Ag2MnFeO3 (space group P212121) by PBE+U => volume 15.5 Å³/atom
Pb5SSe2Te2 (space group R3m, No. 160), biaxially strained by +1.2% in the (0001) plane by optB88-vdW => volume 32.0 Å³/atom
Ti2CN (space group R-3m, No. 166), biaxially strained by -3% in the (0001) plane by GFN1-xTB (tight binding) => volume 9.2 Å³/atom
LiInSe2 (LISe) (space group P-4m2, No. 115) by GGA-PBEsol => volume 25.7 Å³/atom
PbCl2 (lead dichloride) (space group Fm-3m, No. 225), -3% uniaxial deformation along [110] by MACE-MPA-0 (machine-learned potential) => volume 29.2 Å³/atom; vs experimental value: unstrained PbCl2 (Pnma): volume = 25.91 Å³/atom (diffraction)
NiSi (nickel monosilicide) (space group Pmmn, No. 59), +2.4% uniaxial deformation along [010] by r²SCAN => volume 11.3 Å³/atom; vs experimental value: unstrained NiSi (Pnma): volume = 12.10 Å³/atom (diffraction)
AlGaInSb3 (space group Imm2, No. 44), biaxially strained by -1% in the (100) plane by GGA-PBE => volume 31.7 Å³/atom
ordered ZnS0.6Te0.4 (space group I-4m2, No. 119) by PBEsol+D3(BJ) => volume 22.4 Å³/atom